Simulation summary

| formula | symmetry | measured | method | remark | net magnetic moment μ [μ_B/atom] |
|---|---|---|---|---|---|
| GdNiO3 | Pnma | saturation moment per atom 1.5 μB (powder, in a saturating field, 2 K, magnetization to 14 T) | r2SCAN+U | the magnetic order is undecided | 1.60 |
| Mg3Ag2Hg | P-3m1 | - | r2SCAN+rVV10 | - | 0.00 |
| Sn$_{8}$Ga$_{7}$Pt$_{8}$Sb | F$\bar{4}$3m | - | DFT (r2SCAN) | - | 0.00 |
| MgSr$_{2}$BaSi$_{2}$O$_{8}$ | P$\bar{3}$m1 | - | DFT (r2SCAN) | - | 0.00 |